Crystal, Space group, System, Theory, Theoretical VBM–CBM gap [eV], experimental value
CrMo3 (1 1 0), P4/mmm, 6.5 Å film, r2SCAN, 0.00, -
Zn3CaGe2, C2/m, -, r2SCAN+rVV10, 0.00, -
RuMo5Nb6, Immm, -, PBEsol, 0.00, -
Hf3CP, Cmcm, -, r2SCAN, 0.00, -
ordered Hf3.5Zr0.5FeNiAs2, Cm, -, HSE06, 0.00, -
TcKO3 (0 0 1), P21/m, 19.6 Å film, HISS, 3.46, -
Tl2GeF6 (1 1 0), Fm-3m, 6.0 Å film, HSEsol, 6.12, -
SnPd2Pt2, -, "(100) film, about 9 Å thick ({100} on the underlying tetragonal axes), with Cu for the outermost Pd", HSE06, 0.00, -
Pt2Fe (1 1 0), I4/mmm, 9.6 Å film, PBEsol, 0.00, -
MoTaSi (10-10), P-62m, 17.9 Å film, HSE06, 0.00, -
WScN3 (0 0 1), P21/m, 7.5 Å film, HSE06, 3.15, -
AlZnNi4Zr2 (10-10), P-3m1, 7.0 Å film, HSE06, 0.00, -
Hf2VC3, P-3m1, "(10-10) surface, 8.2 Å film", PBEsol, 0.00, -
Nb4W5Mo, P4/mmm, "(101) surface, 12.5 Å film", r2SCAN, 0.00, -
InWO4, I41/a, -, EV93, 0.00, -
FeCo2Ga, Fm-3m, -, PBEsol+DMFT, 0.00, "band gap 0 eV (metallic, no gap)"